First-principles data

At the DFT-LDA level, BP (space group P6_3/mmc, #194) shows a volume per atom of 10.0 Å^3/atom. Measurements on BP (F-43m) find a volume of 11.77 Å³/atom (diffraction).